- Y$_3$Ca$_3$P$_3$Te$_2$S (Cm): HSE incompressibility 60 GPa
- MnFeAl12 (Amm2), neutral H interstitial, 28-atom cell, from the pure elements: HSE (remark: doubtful: it includes the strain energy of another functional's geometry) defect formation enthalpy ΔH$_f$ 0.4 eV
- Rh2Co3 (R-3m), (10-11) surface, 6.7 Å film: GGA-PBEsol N(E) within ~0.2 eV of E$_F$ 1.524 states/eV per atom, spin polarization near the Fermi level -30.80 %, largest on-site spin moment 1.913 μB
- C15 Mo$_2$Zr, Mo-site W, doped with 25% tungsten: GGA-PBEsol N(E) within ~0.4 eV of E$_F$ 0.587 states/eV per atom
- Nb6WMo5 (Immm), (001) surface, 13.6 Å film: r²SCAN N(E) within ~0.2 eV of E$_F$ 0.833 states/eV per atom
- ZrSe$_2$ (P6$_3$mc), freestanding sheet, 2L: DFT-LDA (remark: doubtful) CBM depth below vacuum 5.5 eV; vs experimental value: ZrSe2 (P-3m1): electron affinity 5.02 eV ((001) face, photoemission threshold minus known band gap)
- ordered GaSe$_{0.5}$S$_{0.5}$ (R3m), freestanding sheet, 4L: r2SCAN+D3(BJ) (remark: doubtful) CBM depth below vacuum 3.6 eV
- Ag$_4$Ni$_5$CoRh$_2$ (P1): GGA-PBEsol enthalpy of formation 0.2 eV per atom
- Sr3Lu4O9 (R3), neutral Lu-on-Sr antisite (site 1 of 3), 32-atom cell: OFR2 calculated largest E$_g$ near the Fermi energy 2.955 eV, calculated energy of the lowest unoccupied state relative to the highest occupied state 0.000 eV
- CuSrGe (P$\bar{6}$m2), (11$\bar{2}$0)-oriented surface, slab thickness = 12.5 Å: WC vacuum work function 3.5 eV
- Ga8P5As3 (P3m1), Al substituting for Ga (site 2 of 8), 1 in 24: OFR2 (remark: doubtful: it includes the strain energy of another functional's geometry) substitution energy -0.4 eV
- Mo$_3$TiS$_4$Se$_4$ (P3m1), S-site Cl (site 1 of 4), site fraction 1/16: r2SCAN+D3(BJ) lattice parameter a 3.277 Å, unit-cell parameter c 25.21 Å, mean dopant-site bond length (CN = 3) 2.516 Å, volumetric strain based on volume per atom 0.324 %
- GaMg$_2$ (P31c), Ga-site Si (9-fold site), site fraction 1/18: GGA-PBEsol mean dopant-site bond length (CN = 9) 2.809 Å, volumetric strain based on volume per atom -0.215 %
- rock-salt SnTe (Fm-3m): rVV10 calculated energy of the lowest unoccupied state relative to the highest occupied state 0.000 eV
- PtAu (P4/nmm), (101) surface, 10.6 Å film: WC calculated band-gap energy 0.0 eV; vs experimental value: bulk Au0.5Pt0.5 (alloy): band gap 0 eV (metallic, no gap)
- SnClBr (Pnma), neutral interstitial H atom, periodic cell with 24 atoms: r2SCAN+rVV10 largest host-atom relaxation distance 0.726 Å
- Sn$_2$Pt$_2$NbSc (Pmn2$_1$), (100)-oriented surface, slab thickness = 4.4 Å: GGA-PBEsol valence band maximum below the vacuum level 4.3 eV
- Ta2SnO6 (C2/m), (110) surface, 7.1 Å film: r²SCAN valence band maximum below the vacuum level 5.9 eV
- In6Al2P5As3 (P1), neutral In vacancy (site 2 of 6), 32-atom cell: r2SCAN+D4 (remark: doubtful: the moment doesn't fit the electron count, so bands are partly filled on this k-mesh) net spin magnetisation per cell 1.582 μB, largest on-site spin moment 0.382 μB
- Sn$_2$OF$_2$ (C2/m), neutral vacancy on the O sublattice, supercell size: 30 atoms, reference: pure elements: r²SCAN (remark: doubtful: it includes the strain energy of another functional's geometry) defect formation enthalpy ΔH$_f$ 4.1 eV
- VSn3S6Se2 (P2/m), Pb substituting for Sn (site 2 of 3), 1 in 6: HSE06+D3(BJ) N(E) within ~0.4 eV of E$_F$ 0.161 states/eV per atom, spin polarization near the Fermi level 19.76 %, net spin magnetisation per cell 2.181 μB, largest on-site spin moment 1.176 μB
- CuBC$_4$N$_4$ (P$\bar{4}$3m), Cu-site Ru, site fraction 1/4: GGA-PBEsol net spin magnetisation per cell 3 μB, largest on-site spin moment 1.542 μB
- ordered Zr$_{0.8}$Ti$_{0.2}$N (I4/m), (110)-oriented surface, slab thickness = 15.1 Å: HSE calculated band-gap energy 0.0 eV
- TiZrPb$_2$O$_6$ (Pmm2), O-site F (next to 2 Ti), doped with 16.7% fluorine: HSE calculated largest E$_g$ near the Fermi energy 1.291 eV, calculated energy of the lowest unoccupied state relative to the highest occupied state 0.662 eV, net spin magnetisation per cell 0.998 μB, largest on-site spin moment 0.887 μB